First-principles data

Task: estimate the DFT-r2SCAN result for NpPd2Si2 (I4/mmm).
Answer: enthalpy of formation -0.84 eV per atom

Task: estimate the DFT-r2SCAN result for tetragonal Hf2BaRaO6 (No. 123).
Answer: high-frequency dielectric constant ε_∞ (r2SCAN) 4.37

Q: What does DFT-r2SCAN give for Fe3CoP8 (P2/m)?
A: The net spin moment is 0.02 μB per atom.

Q: What does DFT-PBEsol give for rhombohedral LuRbF4 (No. 166)?
A: The mean atomic volume is 16.3 Å³/atom.

Experiment gives AlO2H (Pnma) a density of 3.44 g/cm³ (diaspore, single crystal).
Task: estimate the r2SCAN+rVV10 result for diaspore (AlO2H) (No. 62).
Answer: crystallographic density D_x 3.41 g/cm³, energy relative to the most stable decomposition products -23 meV atom⁻¹ and atomization energy per atom 5.49 eV per atom

Task: estimate the DFT-r2SCAN result for tetragonal Ca2SrSbN (No. 123).
Answer: net spin moment 0.00 μB per atom

Task: estimate the r2SCAN+rVV10 result for trigonal HfPbBr6 (No. 163).
Answer: net spin moment 0.00 μB per atom

Q: What does r2SCAN+U give for triclinic CrMn2O6 (No. 2)?
A: The enthalpy of formation is -1.90 eV per atom.

Q: What does DFT-PBE give for orthorhombic Ti2LiCl6 (No. 43)?
A: The crystallographic density D_x is 2.56 g/cm³, the energy relative to the most stable decomposition products is 48 meV atom⁻¹ and the atomization energy per atom is 3.94 eV per atom.

Q: What does DFT-PBE give for cubic Ir7Hf4Si6 (No. 229)?
A: The mean atomic volume is 15.5 Å³/atom.

Q: What does r2SCAN+rVV10 give for tetragonal HgO (No. 109)?
A: The net spin moment is 0.00 μB per atom.

Task: estimate the DFT-r2SCAN result for rhombohedral RhAgSe2 (No. 166).
Answer: enthalpy of formation -0.30 eV per atom

Task: estimate the r2SCAN+U result for La4Cr2O4I9 (C2/m).
Answer: average altermagnetic (AM) splitting of opposite-spin bands 0.000 eV, largest altermagnetic band splitting 0.00 eV and maximum spin polarization of the current over all directions 0.0 %

Task: estimate the DFT-PBE result for BaMg2Pt (Cmcm).
Answer: calculated VBM–CBM gap 0.00 eV

Q: What does r2SCAN+rVV10 give for tetragonal Li3I2Cl (No. 119)?
A: The net spin moment is 0.00 μB per atom.

As measured, Fe3O4 (Fd-3m) has a volume of 10.49 Å³/atom (diffraction).
Q: What does DFT-r2SCAN give for Fe3O4 (Cmcm)?
A: The mean atomic volume is 9.6 Å³/atom.